Computed values

When HfMoNb [No. 156] is calculated with PBEsol, the vL (polycrystal) is 4.481 km/s, the vt (polycrystal) is 1.919 km/s and the Debye temperature (elastic) is 247.5 K.
When Zr4V5 [No. 139] is calculated with PBEsol, the average volume per atom is 17 Å³/atom.
We ran r2SCAN on calcium hydride fluoride [No. 216] and found that its average volume per atom is 13 Å³/atom.
When Pd2Sn [No. 194] is calculated with AM05, the average DOS within approximately ±0.2 eV of the Fermi level is 0.413 states/eV per atom.
When RbNa2ReO4 [No. 82] is calculated with r2SCAN, the average volume per atom is 17 Å³/atom.
When Cu2CdSiS4 [No. 39] is calculated with PET-OMat-S (machine-learned potential), the bulk modulus K is 59 GPa.
We ran EV93 on BaMnSb2 [No. 129] (lattice fixed to that of SrMnSb2) and found that its max. atomic spin moment ms is 3.818 μ_B. In the lab, BaMnSb2 (I4/mmm) shows an ordered moment of 3.95 μB (for Mn, at 4 K, by neutron diffraction, on a single crystal).
We ran r2SCAN on YTiH6 [Fm-3m] and found that its formation energy from the elements is -0.1 eV atom⁻¹.
When NpOs2 [No. 227] is calculated with LDA, the bulk modulus K is 263 GPa.
When K7NaO4 [No. 44] is calculated with LDA, the conduction-band effective mass is 0.33 m_e.
We ran r2SCAN on IrCo4NiGa2 [No. 166] and found that its magnetic moment is 1.0 μB per atom.
When Hf4InAl [Cmmm] is calculated with PET-MAD-S 1.6 (machine-learned potential), the G_Hill is 50.56 GPa, the VRH Young's modulus is 131.2 GPa, the Poisson's ratio (Hill) is 0.297, the vL (polycrystal) is 3.940 km/s, the vt (polycrystal) is 2.116 km/s and the Debye temperature (elastic) is 255.1 K.
We ran PBEsol on CuGaSi2O6 [R3] (+2% biaxial strain in the (0001) plane, other dimensions held) and found that its strain-induced change in total energy is 11.40 meV per atom and its mean biaxial stress (tension positive) is 10.89 GPa.
When C6H7NS3 [No. 11] is calculated with SG4, the conduction-band effective mass is 2.21 m_e.
We ran r2SCAN on Cd3Hg3S2Te4 [No. 156] and found that its formation energy from the elements is -0.4 eV atom⁻¹.
When TaRh2 [No. 12] is calculated with PET-OMat-S (machine-learned potential), the average volume per atom is 15 Å³/atom.
We ran sX-LDA on InGa2BP4 [No. 38] and found that its calculated bandgap energy is 0.7 eV.
When Pd3In [No. 221] (+2.4% (110) biaxial strain) is calculated with PBEsol, the average DOS within approximately ±0.2 eV of the Fermi level is 0.828 states/eV per atom, the mean magnitude of the group velocity on the Fermi surface is 3.491 10⁵ m/s, the strain-induced change in total energy is 12.79 meV per atom and the mean biaxial stress (tension positive) is 5.629 GPa.
We ran r2SCAN on Pd10Au2SeS [I4/mmm] (-1% uniaxial strain along [001]) and found that its average DOS within approximately ±0.4 eV of the Fermi level is 0.615 states/eV per atom, its strain-induced change in total energy is 0.619 meV per atom and its axial stress under uniaxial loading (tensile positive) is -1.110 GPa.
When Mg2PtGaO6 [No. 146] is calculated with PBEsol, the average volume per atom is 10 Å³/atom.
We ran PBE+U on Ba2MnTaO6 [No. 139] and found that its average volume per atom is 14 Å³/atom.
When InAl3As3P [No. 38] (applied [100]–[001] shear of +4.5%) is calculated with PBEsol, the calculated bandgap energy is 0.9 eV.
We ran PET-OMat-S (machine-learned potential) on Nb4Pd3PtSi8 [No. 121] (remark: without LO-TO splitting) and found that its highest Γ-point phonon frequency is 336 cm^-1.
We ran r2SCAN on Ruddlesden–Popper bilayer strontium ruthenate [No. 139] (+1% (110) biaxial strain) and found that its (110) out-of-plane strain is -0.812 %.
When Ga3Al3P4Sb2 [No. 156] is calculated with HSE06, the calculated bandgap energy is 0.7 eV.
We ran MACE-MPA-0 (machine-learned potential) on Hf9Pd11 [No. 87] (remark: without LO-TO splitting) and found that its highest Γ-point phonon frequency is 153 cm^-1.
When hcp Ga [P63/mmc] is calculated with WC, the average DOS within approximately ±0.2 eV of the Fermi level is 0.386 states/eV per atom, the mean magnitude of the group velocity on the Fermi surface is 16.00 10⁵ m/s and the energy per atom referenced to the Pa-3 structure is -19.41 meV per atom.
When HfZrTi6N8 [No. 69] (applied [100]–[010] shear of +1.5%) is calculated with LDA, the average DOS within approximately ±0.4 eV of the Fermi level is 0.401 states/eV per atom.
We ran r2SCAN on Ag2CoNiAl4 [P4mm] and found that its average DOS within approximately ±0.2 eV of the Fermi level is 0.262 states/eV per atom, its spin polarisation in the vicinity of the Fermi level is 8.78 %, its G_Hill is 58.17 GPa, its VRH Young's modulus is 152.2 GPa, its elastic constant C11 is 212.7 GPa and its elastic constant C12 is 89.62 GPa.
We ran HSE06 on NaAgTlPO4 [No. 82] and found that its conduction-band effective mass is 0.61 m_e.
When Cs2PdF3Cl [No. 38] is calculated with r2SCAN, the average volume per atom is 26 Å³/atom.
When BaGdFe4O7 [No. 82] is calculated with HSE06, the max. atomic spin moment ms is 6.866 μ_B.